When PtCu (R-3m) is measured, a = 2.7, c = 12.9 Å (L1_1 (rhombohedral, ordered)). When PtCu (hongshiite, R-3m) is measured, the density is 15.75 g/cm³. r²SCAN gives L1₁-ordered PtCu a lattice constant a of 2.724 angstrom, a cell length c of 12.75 angstrom, a density of 15.73 g/cm3, an average nearest-neighbor distance ⟨d$_{NN}$⟩ of 2.644 angstrom and an average distance d$_{avg}$ from Pt to the 12 nearest atoms of 2.684 angstrom.

r²SCAN gives ZrRu$_2$Si$_2$ (I4/mmm) a lattice constant a of 4.078 angstrom, a cell length c of 9.330 angstrom, a density of 7.481 g/cm3, an average nearest-neighbor distance ⟨d$_{NN}$⟩ of 2.492 angstrom and an average distance d$_{avg}$ from Si to the 5 nearest atoms of 2.346 angstrom.

r2SCAN+D3(BJ) gives a sheet of Ga2TeSe (two layers, parallel, Se over a hollow) a lattice constant a of 3.917 angstrom, an average nearest-neighbor distance ⟨d$_{NN}$⟩ of 2.496 angstrom, an out-of-plane distance between the outermost atoms of 13.12 angstrom and a center-to-center interlayer distance of 8.275 angstrom.

Experimentally, CeAgGe (P63mc) has a = 4.544, c = 7.711 Å (diffraction). GGA-PBEsol predicts that CeAgGe (P6$_3$mc) has a lattice constant a of 4.498 angstrom, a cell length c of 7.354 angstrom, a density of 8.263 g/cm3, an average nearest-neighbor distance ⟨d$_{NN}$⟩ of 2.773 angstrom and an average distance d$_{avg}$ from Ag to the 3 nearest atoms of 2.617 angstrom.

When NbP2 (C2/m) is measured, the density is 5.392 g/cm³ (X-ray). r²SCAN gives NbP2 (C2/m) a lattice constant a of 8.865 angstrom, a unit-cell parameter b of 3.292 angstrom, a cell length c of 7.548 angstrom, a density of 5.342 g/cm3, an average nearest-neighbor distance ⟨d$_{NN}$⟩ of 2.457 angstrom and a conventional-cell β of 119.1 deg.

GGA-PBEsol predicts that YCo$_2$Si (Cmcm) has a lattice constant a of 3.866 angstrom, a unit-cell parameter b of 16.27 angstrom, a cell length c of 3.789 angstrom, a density of 6.548 g/cm3, an average nearest-neighbor distance ⟨d$_{NN}$⟩ of 2.403 angstrom and an average distance d$_{avg}$ from Si to the 5 nearest atoms of 2.268 angstrom.

r²SCAN gives Zr3Sn (P63/mmc) a lattice constant a of 6.314 angstrom, a cell length c of 5.174 angstrom, a density of 7.296 g/cm3, an average nearest-neighbor distance ⟨d$_{NN}$⟩ of 3.138 angstrom and an average distance d$_{avg}$ from Sn to the 12 nearest atoms of 3.157 angstrom.

Experimentally, GdTaO4 (P2/c) has a = 5.17 Å (on the paper's own axes). GGA-PBEsol gives M'-type GdTaO$_4$ a lattice constant a of 5.155 angstrom, a unit-cell parameter b of 5.476 angstrom, a cell length c of 5.336 angstrom, a density of 8.933 g/cm3, an average nearest-neighbor distance ⟨d$_{NN}$⟩ of 1.986 angstrom and a conventional-cell β of 96.99 deg.

HSE gives Ca6SiGeO2 (P4/mmm) (2 + 2 superlattice) (remark: doubtful: differences from other cells or methods may come from unequal k-meshes, smearings or other settings) a lattice constant a of 4.709 angstrom, a cell length c of 18.84 angstrom, an average distance d$_{avg}$ from Ge to the 12 nearest atoms of 3.333 angstrom and an average distance d$_{avg}$ from Si to the 12 nearest atoms of 3.328 angstrom.

r²SCAN gives Ag$_2$Au (P$\bar{3}$m1) a lattice constant a of 2.913 angstrom, a cell length c of 7.097 angstrom, a density of 13.14 g/cm3, an average nearest-neighbor distance ⟨d$_{NN}$⟩ of 2.889 angstrom and an average distance d$_{avg}$ from Au to the 12 nearest atoms of 2.914 angstrom.

r2SCAN+D3(BJ) gives a 2D slab of ordered InSe$_{0.5}$S$_{0.5}$ (parallel-stacked bilayer, S on top of In) a lattice constant a of 3.942 angstrom, an average nearest-neighbor distance ⟨d$_{NN}$⟩ of 2.583 angstrom, an out-of-plane distance between the outermost atoms of 13.55 angstrom and a center-to-center interlayer distance of 8.317 angstrom.

HSE06+D3 gives a 2D slab of VSe$_2$H (parallel-stacked bilayer, Se on top of V) a lattice constant a of 3.207 angstrom, an out-of-plane distance between the outermost atoms of 10.03 angstrom and a center-to-center interlayer distance of 6.701 angstrom.

r²SCAN predicts that ScNbN$_2$ (R3m) has a lattice constant a of 3.058 angstrom, a cell length c of 16.25 angstrom, a density of 6.282 g/cm3, an average nearest-neighbor distance ⟨d$_{NN}$⟩ of 2.195 angstrom and an average distance d$_{avg}$ from Nb to the 6 nearest atoms of 2.226 angstrom.

r²SCAN predicts that Os$_4$Al (I4/m) has a lattice constant a of 6.065 angstrom, a cell length c of 3.830 angstrom, a density of 18.57 g/cm3, an average nearest-neighbor distance ⟨d$_{NN}$⟩ of 2.674 angstrom and an average distance d$_{avg}$ from Al to the 12 nearest atoms of 2.718 angstrom.

Experimentally, RuAl2 (Fddd) has a density of 6.206 g/cm³ (X-ray). r²SCAN predicts that RuAl$_2$ (Pnma) has a lattice constant a of 5.045 angstrom, a unit-cell parameter b of 4.135 angstrom, a cell length c of 7.966 angstrom, a density of 6.197 g/cm3, an average nearest-neighbor distance ⟨d$_{NN}$⟩ of 2.560 angstrom and an average distance d$_{avg}$ from Ru to the 10 nearest atoms of 2.635 angstrom.

GGA-PBEsol gives SrCaMgPAs (Cmc2$_1$) a lattice constant a of 4.290 angstrom, a unit-cell parameter b of 16.53 angstrom, a cell length c of 7.143 angstrom, a density of 3.383 g/cm3, an average nearest-neighbor distance ⟨d$_{NN}$⟩ of 2.741 angstrom and an average distance d$_{avg}$ from Sr to the 9 nearest atoms of 3.348 angstrom.